Task: estimate the r2SCANh result for CaS in F-43m.
Answer: heat of formation -2.17 eV per atom
Experiment gives CaS (Fm-3m) a formation enthalpy of -480 kJ/mol (298 K).

Q: What does DFT-r2SCAN give for TaCuNa2Se4 in Fddd?
A: The heat of formation is -0.93 eV per atom.

Q: What does DFT-r2SCAN give for cubic CaTiO3 in Pm-3m?
A: The heat of formation is -3.40 eV per atom.
In experiments on CaTiO3 (Pnma), the formation enthalpy is -1660.6 kJ/mol (298 K).

Task: estimate the DFT-r2SCAN result for Cu2Au5In in P4/mmm.
Answer: heat of formation -0.09 eV per atom

Task: estimate the DFT-HSE06 result for W3La2O12 in Pbcn.
Answer: heat of formation -2.70 eV per atom
Experimentally, W3La2O12 (C2/c) has a formation enthalpy of -4540 kJ/mol.

Task: estimate the DFT-r2SCAN result for KYP2O7 in P21/m.
Answer: heat of formation -2.91 eV per atom

Task: estimate the r2SCAN+rVV10 result for VCa5O6 in C2/m.
Answer: heat of formation -3.10 eV per atom

Q: What does DFT-PBEsol give for GaCo5Sc2B2 in P4/mbm?
A: The heat of formation is -0.61 eV per atom.

Q: What does DFT-r2SCAN give for Pd4S in P-42_1c?
A: The heat of formation is -0.21 eV per atom.
In the lab, Pd4S (P-421c) shows a formation enthalpy of -67 kJ/mol (298 K).

Task: estimate the DFT-r2SCAN result for AuLaS2 in Pbcm.
Answer: heat of formation -1.57 eV per atom

Task: estimate the DFT-r2SCAN result for Rh3Ni3Hf2 in Pmmm.
Answer: heat of formation -0.65 eV per atom

Q: What does DFT-r2SCAN give for V16Bi15SbO64 in I-4m2?
A: The heat of formation is -2.11 eV per atom.

Task: estimate the r2SCAN+rVV10 result for OsHo4Ge in Pnma.
Answer: heat of formation -0.57 eV per atom

Task: estimate the DFT-r2SCAN result for Nb2N in P-3m1.
Answer: heat of formation -0.92 eV per atom
Experiment gives Nb2N (phase not stated) a formation enthalpy of -59.9 kcal/mol (298 K).

Task: estimate the DFT-r2SCAN result for Rb2TeO3 in C2/m.
Answer: heat of formation -1.62 eV per atom

Task: estimate the DFT-r2SCAN result for Ir3NiCa2 in R-3m.
Answer: heat of formation -0.48 eV per atom

Task: estimate the r2SCAN+rVV10 result for Ba4P2O in Cmce.
Answer: heat of formation -1.72 eV per atom

Task: estimate the DFT-r2SCAN result for Sr2NiWO6 in I4/m.
Answer: heat of formation -2.64 eV per atom

Task: estimate the r2SCAN+U result for hexagonal MnCsF3 in P6_3/mmc.
Answer: heat of formation -3.02 eV per atom

Q: What does r2SCAN+rVV10 give for C3AsN3F8 in C2/c?
A: The heat of formation is -1.36 eV per atom.

Q: What does DFT-r2SCAN give for ZrHf3N2 in P6_3/mmc?
A: The heat of formation is -1.32 eV per atom.

Task: estimate the r2SCAN+rVV10 result for GeNbSe6 in P-1.
Answer: heat of formation -0.42 eV per atom

Task: estimate the DFT-HSE06 result for MoScO4 in P-1 (treated as non-magnetic).
Answer: heat of formation -2.63 eV per atom

Q: What does r2SCAN+U give for Sr3SnV12O32 in Cm?
A: The heat of formation is -2.52 eV per atom.

Q: What does DFT-r2SCAN give for Au16ScY15 in Fm-3m?
A: The heat of formation is -0.91 eV per atom.

Task: estimate the r2SCANh result for Sr24GaSb8O24B7 in P-6m2.
Answer: heat of formation -2.55 eV per atom

Task: estimate the DFT-r2SCAN result for Mn4MgSr7Sb4O24 in P1.
Answer: heat of formation -2.42 eV per atom

Q: What does revTPSS give for Ni7Re3 in C2/m?
A: The heat of formation is 0.06 eV per atom.

Task: estimate the DFT-r2SCAN result for Nb3N2 in C2/m.
Answer: heat of formation -1.02 eV per atom

Task: estimate the DFT-r2SCAN result for Zr2Y2N3 in C2/m.
Answer: heat of formation -1.63 eV per atom

Q: What does r2SCAN+rVV10 give for ScHf2Sn in Cmcm?
A: The heat of formation is -0.33 eV per atom.

Task: estimate the DFT-r2SCAN result for CaPd2AsP in I4/mmm.
Answer: heat of formation -0.82 eV per atom